Computed values

At the DFT-r2SCAN level, CaMgPd2In4 [Amm2] shows a unscreened plasma energy of free electrons of 4.91 eV, a least unscreened plasma energy over polarisations of 4.32 eV, a lowest plasmon of 11.59 eV, a plasmonic quality −ε1/ε2 at 633 nm of 0.40, a sunlight absorbed by an opaque piece of 34 % and a daylight through a 10 nm film of 25 %.

At the r2SCAN+rVV10 level, platinum ditelluride (PtTe2) [R-3m] shows a unscreened plasma energy of free electrons of 2.68 eV, a least unscreened plasma energy over polarisations of 2.63 eV, a lowest plasmon of 18.66 eV, an interband onset of 0.35 eV, a sunlight absorbed by an opaque piece of 52 % and a daylight through a 10 nm film of 21 %. In the lab, PtTe2 (P-3m1) shows a plasma energy of 3.43 eV (in the basal plane, at 10 K, from infrared reflectivity, on a single crystal).

At the DFT-r2SCAN level, Rh6PtGa [C2/m] shows a unscreened plasma energy of free electrons of 3.63 eV, a least unscreened plasma energy over polarisations of 3.24 eV, a plasmonic quality −ε1/ε2 at 633 nm of 0.92, a sunlight absorbed by an opaque piece of 22 %, a daylight through a 10 nm film of 13 % and a width of hyperbolic range of 0.00 eV.

At the DFT-r2SCAN level, CuAu2 [C2/m] shows a unscreened plasma energy of free electrons of 8.03 eV, a least unscreened plasma energy over polarisations of 7.68 eV, a plasmonic quality −ε1/ε2 at 633 nm of 1.4, a sunlight absorbed by an opaque piece of 22 %, a daylight through a 10 nm film of 43 % and a width of hyperbolic range of 0.00 eV.